rhombohedral Nb3Mo2B12 in R-3m, #166 | r2SCAN | magnetic moment: 0.0 μ_B/atom
monoclinic ZnGaAlGeN4 in Pc, #7 | r2SCAN's bands fitted to HSE06's (with spin-orbit coupling) | HSE06+SOC band gap of the bands used (negative for band overlap): 3.72 eV
tetragonal Tl4PbTe3 in I4/mcm, #140 | r2SCAN+rVV10 | calculated electronic band gap: 0.4 eV [measured: band gap 0.19 eV (tetragonal, single crystal, ellipsometry / UV-vis diffuse reflectance)]
orthorhombic VO2F in Cmm2, #35 | HSE06, on the structure from r2SCAN+U | high-frequency dielectric constant (HSE06): 3.74
hexagonal HfReC2 in P63/mmc, #194 | r2SCAN | volume per atom: 11 Å³/atom
triclinic CuAl2Si2As5 in P1, #1, start: HSE06 | GW (G₀W₀@HSE06) | calculated electronic band gap: 1.7 eV
SmBiV2W2O12 in P21 | r2SCAN+U | G: 66 GPa | Young modulus: 171 GPa
tetragonal Zn(NH2)Cl in I4mm, #107 | r2SCAN | incompressibility: 14 GPa
monoclinic Ca5Sm2Rh in C2/m, #12, (401) slab | PBEsol | γ_surf: 0.6 J m-2
monoclinic SmSbS3 in P21/c, #14 | r2SCAN (remark: 4f moments left out) | magnetic moment: 0.0 μ_B/atom
orthorhombic Bi2O2(TeO3) in Aem2, #39 | r2SCAN+rVV10 | calculated density: 7.97 g/cm3 | energy relative to competing phases: -14 meV per atom | cohesive energy: 4.06 eV/atom [measured: density 7.78 g/cm³ (smirnite, specific gravity)]
YGe2Si6O in R-3m | r2SCAN | E_f: -0.7 eV/atom
Ba2ScSbO6 in Fm-3m | r2SCAN | r²SCAN fraction of the positive part of CTE(300 K) compensated by modes with γ_i < 0: 0.00 % | α_V/3 at 300 K (r2SCAN, full QHA): 9.1 ×10⁻⁶ K⁻¹
GeSiO4 in P2/c, temperature: 300, bands: hse06, carriers: electrons, doping: 19 | strained cells' stresses (r2SCAN) | longitudinal elastic stiffness given to AMSET: 542 GPa
cubic Sc3GeO in Pm-3m, #221 | r2SCAN | G: 40 GPa | Young modulus: 108 GPa
trigonal Na7Sr8Mg9 in P-3m1, #164 | r2SCAN | E_f: 0.0 eV/atom
triclinic La7Mo7O30 in P-1, #2 | r2SCAN+U (remark: without scattering by spins) | r2SCAN+U phonon thermal conductivity in the a direction at 300 K from Boltzmann transport theory: 2.13 W/m·K | lattice thermal conductivity along the b axis at 300 K (BTE, r2SCAN+U): 1.85 W/m·K | c-axis lattice thermal conductivity at 300 K from the Boltzmann transport equation with r2SCAN+U: 1.79 W/m·K | r2SCAN+U Boltzmann-transport lattice thermal conductivity κ_l along the highest-κ direction at 300 K: 2.13 W/m·K | orientation-averaged κ_ph at 300 K with all elements monoisotopic (Boltzmann transport, r2SCAN with a Hubbard U correction): 1.88 W/m·K
triclinic ordered Mg0.375Cd0.625Sb in P1, #1 | HSE06 | calculated electronic band gap: 0.8 eV
tetragonal Cu3VTe4 in I-4c2, #120 | r2SCAN | magnetic moment: 0.0 μ_B/atom
BaCo(SO4)2 in R-3 | harmonic phonons (r2SCAN+U, with PBEsol+U's Born charges) | minimum Γ-point optical phonon frequency using r2SCAN with a Hubbard U correction (imaginary modes negative): 95 cm^-1 | r2SCAN+U maximum zone-center phonon frequency without the nonanalytic correction: 1158 cm^-1 | minimum phonon frequency over cell-doubling q-points calculated with r2SCAN+U (negative values indicate imaginary modes): 60 cm^-1 | wavenumber of the largest imaginary mode at the r²SCAN+U level (written as negative, 0 if absent): 0 cm^-1 | highest r2SCAN+U phonon frequency: 1202 cm^-1 | average vibrational frequency from r2SCAN with a Hubbard U correction: 479 cm^-1
orthorhombic TiCrSi4 in F222, #22 | r2SCAN | magnetic moment: 0.0 μ_B/atom
monoclinic Na2Zn2SiS5 in P21, #4 | r2SCAN | incompressibility: 43 GPa
trigonal CoNi2 in P-3m1, #164 | r2SCAN | maximum local magnetic moment: 1.99 Bohr magnetons | saturation magnetization: 1.21 T | unsigned degree of spin polarisation at E_F: 72 % | energy gain of the FM state over the most stable alternative spin configuration: 29 meV per magnetic atom
wulfenite (PbMoO4), temperature: 300 | derived from AMSET without the carriers' screening of phonons (r2SCAN's bands fitted to HSE06's, with spin-orbit coupling), and from the phonons' Boltzmann equation (r2SCAN+U) | dimensionless figure of merit at 900 K, optimised over electron concentration, with the phonon thermal conductivity scaled from 300 K: 0.6
rhombohedral ZnAs2Cl2 in R-3m, #166 | HSE06 | calculated minimum direct energy gap: 2.65 eV
hexagonal BaC6F in P63/mmc, #194 | r2SCAN | plasma energy (minimum over polarisation directions): 1.64 eV | ratio of the two largest principal plasma energies (smaller/larger): 1 | solar absorptance of a flat surface: 45 % | light transmittance τ_v of a layer of thickness 10 nm under daylight illumination: 89 % | negative of the ratio of the real to the imaginary part of the permittivity at 633 nm: 1.26 | R at 633 nm: 53 %
SrBi2Ta2O9 in I4/mmm | r2SCAN with the gap of HSE06, with independent particles | largest principal refractive index in the long-wavelength limit: 2.26 | oscillator energy in the single-oscillator model of refractive index dispersion: 8.0 eV
Zr5Al3C in P63/mcm | r2SCAN | G: 69 GPa | Young modulus: 171 GPa
CdTe4 in P42/m | r2SCAN+rVV10 | volume per atom: 37 Å³/atom
In2Te3Se2 in Cm | r2SCAN+rVV10 | magnetic moment: 0.0 μ_B/atom
orthorhombic Cu2Se3 in Fdd2, #43 | r2SCAN+rVV10 | ratio of the two largest principal plasma energies (smaller/larger): 0.68 | solar absorptance of a flat surface: 55 % | light transmittance τ_v of a layer of thickness 10 nm under daylight illumination: 32 % | negative of the ratio of the real to the imaginary part of the permittivity at 633 nm: 0.00 | R at 633 nm: 45 % | difference in %R between polarizations (λ = 633 nm): 25 points
Hg8Mo3O13 in P2/c | r2SCAN+rVV10 | calculated electronic band gap: 1.5 eV